First-principles data

| Crystal | Space group | System | Theory | Remark | Formation energy [eV per atom] | measured |
|---|---|---|---|---|---|---|
| AlIn2GaAs4 | P-42m | - | PET-OMat-S+D3(BJ) (machine-learned potential) | - | -0.24 | - |
| Ni3Sn4 | C2/m | - | MACE-MPA-0 (machine-learned potential) | - | -0.24 | formation enthalpy -168 kJ/mol (solution calorimetry in liquid tin) |
| Rb2Mg2Br3I3 | P-6m2 | - | PET-OMat-S (machine-learned potential) | - | -1.54 | - |
| Pt₄SeS₇ | P3m1, No. 156 | - | revTPSS | doubtful: it includes the strain energy of another functional's geometry | -0.29 | - |
| Pb₄Sn₂SeSTe₄ | Cm, No. 8 | - | r²SCAN | - | -0.45 | - |
| BiSbSeTe₂ | C2/m, No. 12 | two-dimensional crystal, thickness 1 layer | PET-OMat-S+D3(BJ) (machine-learned potential) | - | -0.18 | - |
| spinel MgRh₂O₄ | Fd3̄m, No. 227 | - | r²SCAN | doubtful: it includes the strain energy of another functional's geometry | -1.42 | - |
| Ni₂GeSi | P2₁, No. 4 | - | LDA | doubtful: it includes the strain energy of another functional's geometry | -0.32 | - |
| ZnSnCTe | R3m, No. 160 | - | PBE+D3 | doubtful: it includes the strain energy of another functional's geometry | 0.38 | - |
| SnSi2Ge3 | Cm | - | PBEsol | - | 0.05 | - |
| fluorite-type CoSi2 | Fm-3m | - | LDA | doubtful: it includes the strain energy of another functional's geometry | -0.51 | formation enthalpy -98.7 kJ/mol, or -0.341 eV/atom (powder, 298 K, Knudsen effusion mass spectrometry) |
| Ba₆SiGeI₄ | Fdd2, No. 43 | - | SevenNet-0 (machine-learned potential) | - | -1.30 | - |
| CsAlS₂ | C2/c, No. 15 | - | r²SCAN | - | -1.57 | - |
| WMoTe₄ | Pmma, No. 51 | two-dimensional crystal, thickness 1 layer | LDA | doubtful: it includes the strain energy of another functional's geometry | -0.14 | - |
| vacancy-ordered double perovskite Cs₂SnCl₆ | - | - | PBEsol | - | -1.61 | - |
| InSc2N3 | Immm | - | PET-MAD-S 1.6+D3(BJ) (machine-learned potential) | - | -1.53 | - |
| ferroelectric LiTaO₃ | - | - | TPSS | doubtful: it includes the strain energy of another functional's geometry | -2.71 | formation enthalpy -1416 kJ/mol (rhombohedral, powder, 298 K, oxide melt solution calorimetry with thermochemical cycle) |
| MgRuN2 | R3m | - | SevenNet-l3i5 (machine-learned potential) | - | -0.13 | - |
| SnSi₂ | C2/m, No. 12 | - | PBE | - | 0.11 | - |
| Ta3Nb2C5 | C2/m | - | r²SCAN | - | -0.72 | - |
| InAlO3 | C2/m | - | SevenNet-l3i5 (machine-learned potential) | - | -2.27 | - |
| Be₆Te₅Se | Cm, No. 8 | - | PET-OMat-S (machine-learned potential) | - | -0.44 | - |
| LaGa₆ | P4/nbm, No. 125 | - | LDA | doubtful: it includes the strain energy of another functional's geometry | -0.40 | - |
| TiPdSi2 | Pmn21 | - | PBE | - | -0.51 | - |
| In2AlAs2Sb | P3m1 | - | MS2 | doubtful: it includes the strain energy of another functional's geometry | -0.24 | - |
| BaEu₃O₄ | Pm3̄m, No. 221 | - | PBE | - | -2.65 | - |
| Mg6GaAl3O12 | Cm | - | r²SCAN+D3(BJ)-ATM | doubtful: it includes the strain energy of another functional's geometry | -2.87 | - |
| MoW2Sn6 | C222 | - | r²SCAN | - | 0.45 | - |
| AgInS₂ | Ama2, No. 40 | - | PBE | doubtful: it includes the strain energy of another functional's geometry | -0.39 | - |
| stumpflite (PtSb) | - | - | AM05 | doubtful: it includes the strain energy of another functional's geometry | -0.38 | formation enthalpy -105 kJ/mol (298.15 K, direct synthesis calorimetry) |
| Si₅C₃Ge₂ | Cm, No. 8 | - | LDA | doubtful: it includes the strain energy of another functional's geometry | 0.15 | - |
| TaPO₅ | C2/m, No. 12 | - | MS2 | doubtful: it includes the strain energy of another functional's geometry | -2.56 | - |